DFT results

| Crystal | Space group | Case | Method | Remark | Electron affinity χ [eV] | lab value |
|---|---|---|---|---|---|---|
| zinc-blende SiGe | F-43m | (110) surface, 7.9 Å film, hydrogen-capped | DFT-LDA | - | 3.16 | - |
| Mg3ZnO4 (110) | P4/mmm | 6.3 Å thick layer | GGA-PBEsol | - | 2.46 | - |
| α-PbO | P4/nmm | sheet, 3 layers | HSE06@PBE | - | 2.40 | - |
| HfSnS4 | P2/m | sheet, 1 layer | DFT-LDA | - | 6.54 | - |
| SiO2 | - | (10-10) thin film, roughly 7 Å in thickness, outermost O sites occupied by Se | r²SCAN+D3(BJ) | - | 4.53 | - |
| B2NP (11-20) | R3m | 7.2 Å thick layer | r²SCAN | - | 4.67 | - |
| trirutile-type MgTa2O6 (001) | - | 18.4 Å thick layer | HSE06@PBE | - | 4.04 | - |
| Sn2ZrPtTe2S2Se4 | - | 2D form | GGA-PBE | doubtful | 4.84 | - |
| C (111) | Fd-3m | d_slab = 4.1 Å, hydrogen termination | GGA-PBE | - | 0.31 | - |
| cubic AlSb (110) | - | 17.4 Å thick layer | HSE06@PBE | - | 3.96 | electron affinity 3.6 eV ((110) face, photoelectric threshold minus the band gap) |
| AgNO2 | Imm2 | 2D form, 3 layers thick | PBE0@PBE | - | 4.80 | - |
| NaCl-type YbTe (001) | - | 6.2 Å thick layer | r²SCAN | - | 2.97 | - |
| BiSbSTe2 | - | 2D form | PBE+D3(BJ) | - | 4.42 | - |
| Ga3Al2P2As3 | Imm2 | (100) surface, 8.0 Å film | r²SCAN+D3(BJ) | doubtful: the k-points may have missed a band edge, or a crossing of bands | 4.04 | - |
| SiSe2 (110) | I-42d | 10.6 Å thick layer | GGA-PBE | - | 4.22 | - |
| vacancy-ordered double perovskite Cs2PbCl6 (111) | - | 12.5 Å thick layer | RPBE+D3(BJ) | - | 5.33 | - |
| Si3Ge2Sn (11-20) | P3m1 | d_slab = 8.1 Å, hydrogen termination | DFT-LDA | - | 3.27 | - |
| SiGe2N4 (010) | P21/m | 4.5 Å thick layer | DFT-LDA | - | 5.70 | - |
| BSb | - | germanium at the boron position in a sheet, 1 out of 16 | HSE | - | 4.54 | - |
| BiSbTe3 | R3m | 2D form, 1 monolayer | r²SCAN | doubtful | 4.12 | - |
| ScAlN2 | P4/mmm | (110) surface, 10.7 Å film | r²SCAN+D3(BJ)-ATM | - | 2.01 | - |
| TiHf2S6 | - | 2D form | GGA-PBEsol | - | 5.58 | - |
| ZB GaAs (110) | - | 12.2 Å thick layer | r²SCAN+D3(BJ)+SOC | - | 3.98 | electron affinity 4.07 eV (single crystal, (110) face, photoelectric threshold minus gap) |
| KF (001) | Fm-3m | 10.6 Å thick layer | HSE06@PBE | - | 0.66 | - |